HfSnS2Te2 [No. 74], ε_biax = +1.2% in the (001) plane
functional: SCAN
density of states within about 0.4 eV of the Fermi level: 0.281 states/eV per atom

stannite Cu2CdGeSe4 [I-42m]
functional: rSCAN
remark: doubtful: the gap is so narrow that the bands may be crossed or inverted
calculated band gap: 0.14 eV
lab value: band gap 1.29 eV (300 K)

LaCr12 [No. 139]
functional: PET-OMat-S (machine-learned potential)
shear modulus (Hill average): 40.09 GPa
Young's modulus (Hill average): 111.0 GPa
elastic constant C11: 213.2 GPa
elastic constant C12: 146.5 GPa
elastic constant C13: 122.6 GPa
elastic constant C33: 227.0 GPa

Sr4PSbICl [P1]
functional: r²SCAN
calculated band gap: 1.29 eV

Lu5Se4S [No. 139], ε_biax = -3% in the (001) plane
functional: r²SCAN
lattice constant a: 3.778 Å
lattice constant c: 29.26 Å
density: 9.727 g/cm³
mean distance to the nearest neighbour: 2.677 Å
shortest distance from Lu to its first shell of neighbours: 2.558 Å
longest distance from Lu to its first shell of neighbours: 3.252 Å

CdSiO3 [P21/c], +1% uniaxial strain along [010]
functional: r²SCAN
lowest optical phonon at the zone centre (negative if imaginary): 39.99 cm⁻¹

TiAl3-type TaPd3, under uniaxial strain of +0.8% in the [100] direction
functional: r2SCAN-L
density of states within about 0.2 eV of the Fermi level: 0.371 states/eV per atom
mean Fermi velocity: 5.207 10⁵ m/s

PbNb6O16 [No. 38]
functional: r²SCAN
mean electron mass: 0.62 m_e

Sc2CuAl3 [No. 156]
functional: PET-OMAD-S (machine-learned potential)
remark: without LO-TO splitting
top optical phonon: 397 cm-1

Cd4CuO5 [No. 87]
functional: r²SCAN
net moment: 0.10 μB/atom

CoRh3As4S4 [No. 146]
functional: TASK
calculated smallest direct gap: 1.640 eV

Ga3In2P2Sb3 [No. 119]
functional: rMS-RPBEl
remark: doubtful: it includes the strain energy of another functional's geometry
energy of formation: -0.13 eV/atom

BaCa3S4 [No. 65], P2/m configuration
functional: PET-OMat-S (machine-learned potential)
volume: 26.0 Å³/atom

Pb5Se4Te [No. 71]
functional: HSE06
calculated band gap: 0.77 eV

Sr2Cu2ZnO2S2 [No. 139]
functional: GGA-PBEsol
energy of formation: -1.52 eV/atom

Tm2O2Te [No. 164]
functional: HSE06
remark: doubtful: the run may have ended in a false, metastable or unconverged electronic or spin state
net moment: 0.68 μB/atom